Computed values

| compound | symmetry | case | theory | result | experimental value |
|---|---|---|---|---|---|
| δ-GaSe | P63mc | - | HSE06+D3(BJ) | calculated minimum vertical band gap 1.672 eV | GaSe (P63mc): band gap = 3.5 eV (film, 1 layer, 77 K, scanning tunnelling spectroscopy) |
| MgSbF5 | P21/c, no. 14 | magnesium-site silver (Ag_Mg), substitution level 1/4 | HSE06@PBE | calculated largest spacing between adjacent energy levels near the Fermi level 3.761 eV; calculated occupied-unoccupied gap 1.508 eV; net spin magnetisation per cell 1 μB; highest spin moment of any atom 0.534 μB | - |
| LaMnSi | P4/nmm, no. 129 | (100) slab, 10.0 Å thick film | revPBE | magnetization M 0.60 Bohr magnetons per atom | - |
| Fe3CoPdNi | Amm2, no. 38 | (010) slab, 5.5 Å thick film | PBEsol | highest spin moment of any atom 3.029 μB | - |